Simulation summary

## Rb3ClBr2 (P-3m1)
MACE-MPA-0 (machine-learned potential) results
volume: 40.7 A^3/atom

## InSbS<sub>3</sub> (C2/m, #12), -1% biaxial strain in the (100) plane
DFT (LDA) results
volume: 23.0 A^3/atom

## TlNa<sub>2</sub>PO<sub>4</sub> (I-42m, #121)
AM05 results
average electron effective mass: 0.67 m0

## Mn<sub>3</sub>Ge (I4/mmm, #139), +1% biaxial strain in the (100) plane, other dimensions held
DFT-r2SCAN results
remark: not the ground state; without LO-TO splitting
top zone-centre optical mode: 290 1/cm

## VRuPtAu (Pmmm), +3% biaxial strain in the (100) plane, other dimensions held
r2SCAN+D3(BJ)-ATM results
remark: doubtful
magnetization M: 0.06 μB per atom

## B19 AuTi, -2% biaxial strain in the (100) plane
DFT (LDA) results
remark: doubtful
volume: 15.4 A^3/atom
expt.: unstrained AuTi (Pm-3m): volume = 17.23 Å³/atom (diffraction)

## W<sub>2</sub>SeS<sub>2</sub>Te (P1, #1)
SevenNet-0+D3(BJ) (machine-learned potential) results
formation energy: -0.70 eV per atom

## NbCs<sub>3</sub>SeTe<sub>3</sub> (R3m, #160)
DFT-HSE06 results
calculated E<sub>g</sub> (direct): 2.125 eV